Simulation summary

According to DFT (PBE), Li2 Mn1 O8 V3 (P63mc) has a largest spin moment on one atom of 3.646 μB.
According to WC, CuAu-ordered copper indium selenide (-1% biaxial strain in the (001) plane) (remark: without LO-TO splitting) has a top optical phonon of 212 cm⁻¹. Measurements on unstrained CuInSe2 (I-42d) find a highest zone-centre phonon of 212 cm⁻¹ (unpolarised far-infrared reflectivity).
At the PBE+D3 level, B2 lithium chloride (remark: doubtful: it includes the strain energy of another functional's geometry) shows an energy relative to the rocksalt structure of 288.1 meV/atom.
According to PBE0, MoSeTe (P63mc) has a calculated band gap of 1.77 eV.
At the WC level, Co1 Mg2 (P-3m1) shows a density of states within about 0.2 eV of the Fermi level of 0.749 states/eV per atom, a spin polarisation near the Fermi level of -47.00 % and a largest spin moment on one atom of 1.317 μB.
According to DFT (PBEsol), ordered AlP0.75As0.25 (Pm) (-1.5% biaxial strain in the (100) plane) has a mean electron mass of 0.32 electron masses.
According to DFT-LDA, MnHg2Te3 (Cm) has a largest spin moment on one atom of 3.844 μB.
At the PET-OMat-S (machine-learned potential) level, Co2 Fe1 Pd2 (R3m) shows a lowest optical phonon at the zone centre (negative if imaginary) of 39.95 cm⁻¹.
According to MACE-MPA-0 (machine-learned potential), N12 Ta5 W5 (P321) has a bulk modulus of 253 GPa.
At the DFT (PBEsol) level, ordered Mg0.25Cd0.25Zn0.5O (P3m1) (-0.75% biaxial strain in the (0001) plane) shows an energy relative to the unstrained cell of 0.874 meV/atom and a mean in-plane stress, positive in tension of -1.282 GPa.
At the DFT (PBEsol) level, Li2 S4 Sn1 Sr1 (I-42m) (at 1 GPa) shows a lowest optical phonon at the zone centre (negative if imaginary) of 97.17 cm⁻¹, a mean electronic relative permittivity of 5.463, a long-wavelength refractive index (mean over directions) of 2.337 and a birefringence (extraordinary less ordinary index) of -0.047.
According to AM05, wolfram has a density of states within about 0.2 eV of the Fermi level of 0.461 states/eV per atom and a mean Fermi velocity of 8.007 10⁵ m/s.
At the r2SCAN meta-GGA level, VW3 (Cmmm) (+1% biaxial strain in the (001) plane, other dimensions held) shows a density of states within about 0.2 eV of the Fermi level of 0.463 states/eV per atom.
At the DFT-LDA level, h-BN (P63/mmc) shows a volume of 8.8 Å³ per atom. In the lab, it shows a volume of 9.04 Å³/atom (diffraction).
According to r2SCAN meta-GGA, Pt3GeSi (Cmcm) (-1% biaxial strain in the (001) plane) has a lattice constant a of 3.233 Å, a lattice constant b of 12.18 Å, a lattice constant c of 7.813 Å, a density of 14.81 g/cm³, a mean distance to the nearest neighbour of 2.527 Å and a shortest distance from Ge to its first shell of neighbours of 2.547 Å.
According to DFT (PBEsol), ordered CdS0.5Se0.5 (P3m1) (P3m1 order with 12% unlike pairs) has a calculated band gap of 0.55 eV.
According to DFT (PBEsol), columbite-type stannic oxide (+2% biaxial strain in the (010) plane) has a longest distance from O to its first shell of neighbours of 2.115 Å and a strain normal to the (010) plane of -1.826 %.
According to r2SCAN meta-GGA, ordered W0.5Mo0.5S1.5Te0.5 (P3m1) (+1% biaxial strain in the (0001) plane) has a calculated smallest direct gap of 1.153 eV.
According to DFT (PBE), 6H-ZnS (P63mc) has a volume of 20.1 Å³ per atom. Measurements on ZnS (10-layer polytype, P63mc) find a volume of 19.76 Å³/atom (diffraction).
According to PET-MAD-S 1.6 (machine-learned potential), ordered W0.6Mo0.4Si2 (Fmmm) (+4.5% uniaxial strain along [100]) has an energy relative to the unstrained cell of 33.28 meV/atom and a uniaxial stress, positive in tension of 16.88 GPa.
According to r2SCAN meta-GGA, Li2 Mg1 Sb1 (P4/mmm) has a lowest optical phonon at the zone centre (negative if imaginary) of 138.4 cm⁻¹.
At the LAK level, rock-salt indium(III) nitride (Fm-3m) shows a volume of 13.0 Å³ per atom. As measured, InN (P63mc) has a volume of 15.39 Å³/atom (diffraction).
At the vdW-DF-cx level, WO3 (Pm-3m) shows a volume of 13.9 Å³ per atom. When WO3 (P21/c) is measured, the volume is 13.24 Å³/atom (diffraction).
According to DFT (PBEsol), 4H-zinc(II) selenide (P63mc) (+2.4% biaxial strain in the (0001) plane) (remark: without LO-TO splitting) has a top optical phonon of 230 cm⁻¹. Experimentally, unstrained ZnSe (zinc blende, F-43m) has a highest zone-centre phonon of 205 cm⁻¹ (powder, 300 K, Raman scattering).
At the r2SCAN meta-GGA level, Ba1 Cl6 Sr2 (P-6) (-3% biaxial strain in the (0001) plane) shows a strain normal to the (0001) plane of 3.026 %.
According to PBE+D3(BJ), GaAl2N3 (P3m1) (P3m1 order with 17% unlike pairs) (remark: doubtful: it includes the strain energy of another functional's geometry) has an energy relative to the P3m1 order with 33% unlike pairs of -0.012 meV/atom.
According to rev-vdW-DF2, ordered Hf0.25Zr0.5Ti0.25O2 (C222) (-1% uniaxial strain along [100]) has a mean electron mass of 0.85 electron masses.
At the DFT (PBEsol) level, B1 O4 Sb1 (P6422) (remark: doubtful) shows a hole mass (harmonic mean over directions) of 2.596 m_e.
At the PBE+D3(BJ) level, CdHgSeTe (R3m) (remark: without LO-TO splitting) shows a top optical phonon of 161 cm⁻¹.
According to DFT (PBE), ordered Cd0.25Zn0.75O (P3m1) has a volume of 13.5 Å³ per atom.
According to PBE+D3, beta-indium(II) selenide (-0.8% biaxial strain in the (0001) plane) has a lowest optical phonon at the zone centre (negative if imaginary) of 19.88 cm⁻¹.
According to r2SCAN meta-GGA, fcc elemental iron has a density of states within about 0.2 eV of the Fermi level of 0.812 states/eV per atom, a mean Fermi velocity of 4.362 10⁵ m/s, a spin polarisation near the Fermi level of -68.29 % and a largest spin moment on one atom of 2.874 μB. When it is measured, the ordered moment is 0.7 μB (γ, for Fe, neutron diffraction).